First-principles data

- trigonal yttrium oxyselenide in No. 164, +2% axial strain in the [0001] direction: PBE hole mass (harmonic mean over directions) 0.620 m_e, energy relative to the unstrained cell 3.193 meV/atom, uniaxial stress, positive in tension 3.006 GPa
- tantalum diselenide, two-dimensional (2D) nanosheet, under an in-plane biaxial strain of -1.2%: PBE mean distance to the nearest neighbour 2.604 Å, height between the outermost atoms 3.381 Å, shortest distance from Se to its first shell of neighbours 2.604 Å, longest distance from Se to its first shell of neighbours 2.604 Å
- monoclinic Cd₄SiS₆ in No. 9: PBEsol lattice constant a 12.28 Å, lattice constant b 7.021 Å, lattice constant c 12.29 Å, density 4.484 g/cm³, mean distance to the nearest neighbour 2.338 Å, β of the conventional cell 110.4 ° [expt.: a = 12.31, b = 7.041, c = 12.336 Å (diffraction structure determination, on the paper's own axes), density = 4.446 g/cm³ (monoclinic, single crystal, X-ray density)]
- boron nitride, two-dimensional (2D) nanosheet, under an in-plane biaxial strain of +3%: LDA calculated smallest direct gap 4.383 eV